HfTi2Si3C6 (space group P31m), B substituting for C (next to 3 Si and 1 Ti), 5.56% B | DFT (PBE) | total magnetization of the cell: 1 μB | largest on-site spin moment: 0.191 μB
As5Ga6P (space group P3m1, #156), Ga-site Be (Be_Ga) (site 4 of 6), sublattice concentration 1/18 | DFT (PBEsol) (remark: doubtful) | calculated largest spacing between adjacent energy levels near the Fermi level: 0.768 eV
rock salt CaTe(110) slab (space group Fm-3m, #225), t_film = 20.0 Å | HSE06 hybrid DFT | calculated E_gap: 2.11 eV; vs lab value: bulk CaTe (Fm-3m): optical gap 4.1 eV
BiNa3O4 (space group P2/c, #13), Bi-site Zr (Zr_Bi), sublattice concentration 1/4 | DFT (PBEsol) | ΔE_sub: -5.53 eV
Hf2S6Zr (space group R-3, #148), atomically thin sheet, 1-layer slab | PBE+D3(BJ) | calculated E_gap: 1.16 eV
GeRuS (space group Pmn21, #31) | r2SCAN meta-GGA | a-axis lattice constant: 2.969 Å | lattice parameter b: 5.310 Å | c: 6.065 Å
cristobalite-type BO4P, P-site As (As_P), sublattice concentration 1/5 | DFT (PBE) | calculated largest spacing between adjacent energy levels near the Fermi level: 5.700 eV | calculated HOMO-LUMO gap: 5.700 eV
NNbTa (space group P3m1, #156) | DFT (PBEsol) | DOS near EF (about ±0.2 eV): 0.376 states/eV per atom | ⟨vF⟩: 6.482 10⁵ m/s | GH: 130.5 GPa | Hill-averaged Young's modulus: 337.1 GPa | elastic stiffness constant C11: 460.0 GPa | elastic stiffness constant C12: 125.8 GPa
C2TiV (space group P4/mmm, #123), neutral Ti vacancy (Vac_Ti), 32-atom host supercell, chemical potentials taken from the elemental phases | r2SCAN meta-GGA | defect formation energy: 7.06 eV
rhombohedral Sb2Te3 (space group R-3m) | DFT-LDA | volume: 30.7 Å³/atom; vs lab value: volume 31.24 Å³/atom (diffraction)
ordered In0.5Ga0.5Se (space group P3m1, #156) | PET-OMat-S+D3(BJ) (machine-learned potential) | formation energy from the elements: -0.50 eV atom⁻¹
Hf2Ge (space group I4/mcm) | DFT (PBEsol) | DOS near EF (about ±0.4 eV): 0.428 states/eV per atom